Simulation summary

[PET-OMat-S+D3(BJ) (machine-learned potential)] GaS [R3m], -1.5% biaxial strain in the (0001) plane: V/N = 20.9 A^3/atom [experiment: unstrained GaS (P63/mmc): volume = 21.57 Å³/atom (diffraction)]
[r2SCAN+D3(BJ)] LiBrF₂ [P6₃/mmc, No. 194]: minimum optical phonon frequency ω_min at the Γ point (imaginary modes negative) = -75.96 cm-1
[r2SCAN+SOC] RuRh [I4₁/amd, No. 141]: V/N = 13.6 A^3/atom
[LDA] Rb₃KSe₂ [P4̄m2, No. 115]: harmonic average of the effective mass of holes over crystal directions = 2.084 mₑ
[vdW-DF2] La2Cu2GeSi [P4mm], on the lattice of La2Ru2GeSi: calculated band gap = 0.00 eV
[PBEsol] Ti₃TaAl₂N₂ [P3m1, No. 156]: intrinsic resistivity at 300 K = 24.1 μΩ-cm
[r2SCAN+rVV10+SOC] TiCuAl₃ [P3m1, No. 156]: V/N = 16.3 A^3/atom
[HSE06] TiMo₂CN₂ [P3m1, No. 156]: spin polarization near the Fermi level = -57.35 %, maximum site-projected spin moment = 0.302 μ_B
[PET-OMat-S (machine-learned potential)] Mg₄CdZnO₆ [P3̄m1, No. 164]: minimum optical phonon frequency ω_min at the Γ point (imaginary modes negative) = 71.75 cm-1, average lattice thermal conductivity at room temperature = 6.884 W/(m·K), phonon thermal conductivity κ_ph in the plane normal to c at room temperature = 7.463 W/(m·K), lattice contribution to the c-axis thermal conductivity at room temperature = 5.727 W/(m·K), average lattice thermal conductivity of the isotopically pure crystal at room temperature = 7.045 W/(m·K)
[PET-OMAD-S (machine-learned potential)] RhPdCuAl [F4̄3m, No. 216]: v_L (polycrystal) = 5.305 km/s, polycrystalline transverse sound velocity = 2.642 km/s, Debye temperature Θ_D from the average sound velocity = 375.0 K
[LDA] InScMo₂O₈ [P3̄m1, No. 164]: calculated band gap = 2.78 eV
[r2SCAN+SOC] Sr2Lu2Cu2Se3S3 [Cm]: harmonic average of the effective mass of holes over crystal directions = 0.569 mₑ, ΔH_mix relative to SrLuCuSe₃ (Cmcm) and SrLuCuS₃ (Cmcm) = 3.656 meV per atom